1. tetragonal BaTeS2 (No. 113), (100) surface plane, d_slab = 7.2 Å: GGA-PBE electron affinity 3.97 eV
2. rhombohedral SnSb2Te4 (No. 166), 2D form, 2L: HSE electron affinity 4.25 eV
3. Ge-I, (111) surface plane, slab thickness 13.0 Å, H-passivated: LDA electron affinity 4.15 eV
4. rhombohedral MoS2, 2D form, 1 monolayer: r²SCAN electron affinity 4.26 eV; vs lab value: MoS2 (P63/mmc): electron affinity 4 eV
5. trigonal GeSSe (No. 156), 2D form, 1 monolayer: r²SCAN+D3(BJ) (remark: doubtful) electron affinity 5.53 eV
6. Cd2I3Cl, 2D form: GGA-PBE electron affinity 4.20 eV
7. orthorhombic NiZnAs2Te2 (No. 31), (100) surface plane, d_slab = 4.3 Å: r²SCAN electron affinity 4.38 eV
8. tetragonal HfGeO4 (No. 119), (100) surface plane, d_slab = 7.7 Å: GGA-PBEsol electron affinity 3.94 eV
9. BaZnF4 (Cmc21), (010) surface, 7.3 Å film: B3LYP electron affinity 1.91 eV
10. HfO2, slab cut parallel to the (001) plane, about 8 Å thick, with sulfur in place of the outermost oxygen: GGA-PBEsol electron affinity 5.02 eV
11. tetragonal Ca4Bi2O (No. 139), (100) surface plane, d_slab = 4.7 Å: GGA-PBEsol electron affinity 2.64 eV
12. monoclinic Al3PAsSb (No. 8), (010) surface plane, d_slab = 6.1 Å: GGA-PBE electron affinity 4.96 eV
13. P, sheet, under +0.8% of biaxial strain in its plane: vdW-DF-C09 electron affinity 4.15 eV
14. chalcopyrite-type ZnGeP2, (110) surface plane, d_slab = 3.9 Å: HSE03 electron affinity 4.24 eV; vs lab value: ZnGeP2 (I-42d): electron affinity 3.5 eV
15. chalcopyrite CdSnAs2, (110) surface plane, d_slab = 4.3 Å: r²SCAN electron affinity 4.19 eV; vs lab value: CdSnAs2 (I-42d): electron affinity 4.9 eV
16. monoclinic InSe (No. 12), 2D form, 2L: rev-vdW-DF2 electron affinity 4.24 eV; vs lab value: InSe (layered, R3m): electron affinity 4.45 eV (few layers)